Q: What does DFT-r2SCAN give for K substituting for Sr in SrAu4Sn (space group F-43m) (1 in 4)?
A: The computed HOMO-LUMO energy gap ΔEHL is 0.000 eV.

Task: estimate the DFT-r2SCAN result for CoLa (space group R-3m, rhombohedral).
Answer: density of electronic states g(E) within roughly 0.4 eV on either side of the Fermi level 1.466 states/eV per atom

Q: What does Stillinger-Weber (force field) give for HgCd2SSe2 (space group Cmc21, orthorhombic)?
A: The lowest zone-centre optic mode frequency (negative when imaginary) is 64.89 cm⁻¹.

Q: What does DFT-PBEsol give for a (110)-oriented AlFe3V2 surface (space group P4/mmm, tetragonal) (8.0 Å thick)?
A: The E_vac − EF is 4.8 eV.

Q: What does DFT-r2SCAN give for N substituting for C (next to 4 Si) in WSi2C3 (space group P3m1, trigonal) (substitution level 1/12)?
A: The density of electronic states g(E) within roughly 0.4 eV on either side of the Fermi level is 0.339 states/eV per atom.

Q: What does PET-OMat-S (machine-learned potential) give for a (100)-oriented Cd5Se3Te2 surface (space group I-4m2, tetragonal) (4.4 Å thick)?
A: The surface energy σ is 0.2 J/m2.

Task: estimate the r2SCAN+rVV10 result for a neutral Sn vacancy (site 1 of 2) in PbCdSn2Se4 (space group Pm) (32-atom cell).
Answer: average outward breathing displacement of the defect's nearest neighbours 0.106 Å and maximum change in position of a host atom 0.396 Å

Q: What does DFT-PBEsol give for Al2K2SeSTe2 (space group C2, monoclinic)?
A: The effective mass of electrons is 0.26 mₑ.

Task: estimate the DFT-HSE06 result for strontium pyrotantalate (Sr2Ta2O7) (space group Cmcm, orthorhombic).
Answer: computed maximum gap around the Fermi energy 4.503 eV and computed HOMO-LUMO energy gap ΔEHL 4.503 eV
As measured, Sr2Ta2O7 (Cmcm) has a band gap of 4.6 eV.

Q: What does SG4 give for Ga substituting for Zn in Mg6ZnAl (space group C2/m) (1 in 4)?
A: The density of electronic states g(E) within roughly 0.4 eV on either side of the Fermi level is 0.378 states/eV per atom.

Task: estimate the HISS result for Sb substituting for S in Mo3NbSSe7 (space group P3m1, trigonal) (substitution level 1/4).
Answer: density of electronic states g(E) within roughly 0.4 eV on either side of the Fermi level 0.236 states/eV per atom

Task: estimate the DFT-PBEsol result for neutral antisite As on the Pt sublattice (4-fold site) in Pt2BaAs2 (space group I4/mmm, tetragonal) (30-atom supercell).
Answer: density of electronic states g(E) within roughly 0.4 eV on either side of the Fermi level 0.365 states/eV per atom

Task: estimate the DFT-r2SCAN result for a neutral H interstitial in Ti4MnSe8 (space group I-4m2) (26-atom cell, from the pure elements).
Answer: ΔEf 0.5 eV

Task: estimate the DFT-PBEsol result for vanadium substituting for Zr in monoclinic zirconium oxide (substitution level 1/8) (remark: doubtful).
Answer: computed maximum gap around the Fermi energy 2.033 eV
Experimentally, undoped ZrO2 (P21/c) has a band gap of 5.5 eV.

Q: What does rev-vdW-DF2 give for HfAgGe2 (space group P4/nmm)?
A: The density of electronic states g(E) within roughly 0.2 eV on either side of the Fermi level is 0.411 states/eV per atom.

Q: What does r2SCAN+D3(BJ) give for SbPS3 (space group Pmn21, orthorhombic)?
A: The hole effective mass (harmonic mean over directions) is 1.197 mₑ.

Task: estimate the DFT-r2SCAN result for CaAu5Al (space group I-4m2).
Answer: density of electronic states g(E) within roughly 0.4 eV on either side of the Fermi level 0.317 states/eV per atom

Q: What does PBEsol+D3(BJ) give for Zn substituting for Ga (site 1 of 5) in AlGa5N5As (space group P3m1, trigonal) (substitution level 1/20)?
A: The computed HOMO-LUMO energy gap ΔEHL is 0.000 eV.

Task: estimate the DFT-HSE06 result for neutral Ar at an interstitial site in BiCu2KCl6 (space group P-1, triclinic) (30-site supercell, all Δμ = 0 relative to the elemental phases) (remark: doubtful: it includes the strain energy of another functional's geometry).
Answer: ΔEf 0.8 eV

Task: estimate the vdW-DF3-opt1 result for Se substituting for N in Z-phase CrNbN (substitution level 1/8).
Answer: density of electronic states g(E) within roughly 0.4 eV on either side of the Fermi level 0.454 states/eV per atom

Q: What does r2SCAN-L give for Al substituting for Pt in L12 AgPt3 (substitution level 1/24) (remark: doubtful: it includes the strain energy of another functional's geometry)?
A: The substitutional energy is -1.8 eV.

Q: What does BEEF-vdW give for the (11-20) surface of MgLuAlO4 (space group R3m) (5.0 Å film) (remark: doubtful: it includes the strain energy of another functional's geometry)?
A: The surface energy σ is 1.3 J/m2.

Task: estimate the DFT-r2SCAN result for CuFrCl3 (space group C2/c, monoclinic).
Answer: lattice parameter along the a axis 7.422 Å, cell parameter along the b axis 12.54 Å and cell length c 6.186 Å

Q: What does DFT-PBEsol give for CaV3O8 (space group C2/m) (remark: without LO-TO splitting)?
A: The highest Γ-point phonon frequency is 956 cm⁻¹.